- TaO2Cl [Pnma]: r2SCAN+rVV10 formation energy -2.67 eV per atom
- CaF2·6H2O [R-3]: r2SCAN+D3 formation energy -1.50 eV per atom
- GeTiV [P4/nmm]: DFT-r2SCAN formation energy -0.63 eV per atom
- BeCs2S4Si [Imm2]: DFT-PBE formation energy -1.16 eV per atom
- K2Ni4GeP3 [Pm]: r2SCAN+rVV10 formation energy -0.50 eV per atom
- CaMoO3 [Pnma]: DFT-r2SCAN formation energy -2.61 eV per atom [measured: formation enthalpy -296 kcal/mol (298 K)]
- BiBrO2Pd [P4mm], NM calculation: r2SCAN+rVV10 formation energy -0.81 eV per atom
- LiGa2BrCl6 [Fdd2]: r2SCAN+rVV10 formation energy -1.45 eV per atom
- Cs2Ni3S4 [Fmmm]: r2SCAN+rVV10 formation energy -0.91 eV per atom
- FeMnO2 [C2/m]: r2SCAN+U formation energy -1.69 eV per atom
- BaTi(AsO4)2 [C2/m]: r2SCANh formation energy -2.31 eV per atom
- AsRhSi [Pmn21]: r2SCAN+rVV10 formation energy -0.50 eV per atom
- Co3O4Zn [P63mc]: r2SCAN+U formation energy -1.35 eV per atom
- CuNbSe6Ta2 [P6322], NM calculation: r2SCAN+rVV10 formation energy -0.85 eV per atom
- Mn2O6Ru [P42/mnm]: r2SCAN+U formation energy -1.67 eV per atom
- Cs2GaH3 [P63mc]: HSEsol formation energy -0.24 eV per atom
- RuTcZr2 [Fm-3m]: DFT-r2SCAN formation energy -0.59 eV per atom
- Ca2EuO6W [R3]: DFT-r2SCAN formation energy -3.03 eV per atom
- MgPt [Pm-3m]: DFT-PBE formation energy -0.82 eV per atom [measured: MgPt (P213): formation enthalpy -157 kJ/mol (give or take 0.022, at 298 K, by solution calorimetry)]
- CeNi4Y [F-43m]: DFT-r2SCAN formation energy -0.32 eV per atom
- Ba3Fe3O12Y2 [P1]: r2SCAN+U formation energy -2.57 eV per atom
- Ni3Zr [P63/mmc]: DFT-r2SCAN formation energy -0.44 eV per atom
- CsCu3F12Ni [R-3m]: DFT-r2SCAN formation energy -2.00 eV per atom
- As2Ba4Te [Fd-3m]: DFT-r2SCAN formation energy -1.49 eV per atom